Formula	Symmetry	Case	observed	Method	Remark	Ionization energy [eV]
trigonal BaTaRhO6	P312, no. 149	(11-20) slab, 5.3 Å thick layer	-	r²SCAN	-	6.09
tetragonal Sr2Sb2Te	I4/mmm, no. 139	(101) slab, 16.6 Å thick layer	-	HISS	-	2.84
Rb2MgHF3	-	(100) film, about 10 Å thick ({100} on the underlying tetragonal axes), with Cs for the outermost Rb	-	GGA-PBEsol	-	4.18
MgCuAs	-	slab cut parallel to the (11-20) plane, about 8 Å thick, orientation given in the ordered crystal's axes, with zinc in place of the outermost magnesium	-	r²SCAN	-	4.67
rhombohedral ordered ZnS0.5Te0.5	R3m, no. 160	(11-20) slab, 4.0 Å thick layer	-	WC	-	5.82
monoclinic Bi2Sb2Se3Te3	P2/m, no. 10	2D sheet, 2-layer-thick film	-	HISS+SOC	-	5.45
rhombohedral In5NP2Sb2	R3m, no. 160	(11-20) slab, 8.4 Å thick layer	-	HSE06	-	5.22
monoclinic ordered SrS0.8Se0.2	C2/m, no. 12	(100) slab, 6.1 Å thick layer	-	r²SCAN	-	3.60
tetragonal CeCuOS	P4/nmm, no. 129	(100) slab, 3.8 Å thick layer	-	HSE06	-	4.69
Sn4PtS9Se	Cm	sheet, 2 layers	-	HISS	doubtful	7.53
Ge9C	-	slab cut parallel to the (010) plane, thickness ≈ 8 Å, Si substituted for the outermost Ge	-	r²SCAN	-	4.82
rhombohedral NaCd4P3	R-3m, no. 166	(11-20) slab, 8.6 Å thick layer	-	PBEsol+D3(BJ)	-	4.42
Ga2BN3	Imm2	(100) surface, 8.8 Å film	-	vdW-DF2	-	5.67
InI2	-	(001) film, about 11 Å thick	-	GGA-PBEsol	-	5.91
orthorhombic SnSi3C2Ge2	Fmm2, no. 42	(110) slab, 9.8 Å thick layer	-	GGA-PBEsol	-	4.58
RaAg2SiSe4	I222	(001) surface, 12.5 Å film	-	GGA-PBEsol	-	4.73
LiScSi2O6 pyroxene	C2/c, no. 15	(001) slab, 5.0 Å thick layer	-	HSE06	-	7.25
monoclinic Sn3S2Se4	C2/m, no. 12	2D sheet, 2-layer-thick film	-	rev-vdW-DF2	-	6.22
rhombohedral FrCrSe2	R3m, no. 160	(11-20) slab, 7.7 Å thick layer	-	r²SCAN	-	2.45
rhombohedral ordered GeSe0.5Te0.5	R3m, no. 160	(11-20) slab, 4.1 Å thick layer	-	r²SCAN	-	5.06
monoclinic InGa3Se3S	Pm, no. 6	2D sheet, 2-layer-thick film	-	PBEsol+D3(BJ)	doubtful	5.67
rhombohedral CrSiTe3	R-3, no. 148	2D sheet, 2-layer-thick film	-	HSE06	-	5.35
tetragonal AuGeP2	I-42d, no. 122	(110) slab, 7.8 Å thick layer	-	r²SCAN	-	5.25
monoclinic ordered ZrS1.5Se0.5	C2/m, no. 12	2D sheet, thickness 1 layer	ZrS1.5Se0.5 (alloy, P-3m1): ionisation energy = 6.74 eV ((001) face, photoemission threshold)	rVV10	-	6.22